Formula  Symmetry  Functional  Result  measured
O6 Sr2 Ta1 Y1  C2/m  r2SCAN  volume per atom 14.1 Å^3/atom  O6 Sr2 Ta1 Y1 (P21/c): volume 14.04 Å³/atom (293 K, diffraction)
Ce1 Cl8 Mn1 Na2  P2/m  r2SCAN+U+rVV10  m(Ce) 0.09 μB; m(Mn) 4.38 μB  -
Al1 V1 W1  Cmcm  r2SCAN  volume per atom 14.5 Å^3/atom  -
Mn1 Ni1 P1  P-62m  r2SCAN  plasma frequency 1.87 eV; root-mean-square Fermi velocity 2.50 ×10⁵ m/s; figure of merit ρ0λ 37.5 ×10⁻¹⁶ Ω m²; minimum plasma frequency 1.59 eV; largest intraband plasma frequency 2.00 eV; product of bulk resistivity and mean free path (ρ0λ) along the optimal axis 33.1 ×10⁻¹⁶ Ω m²  -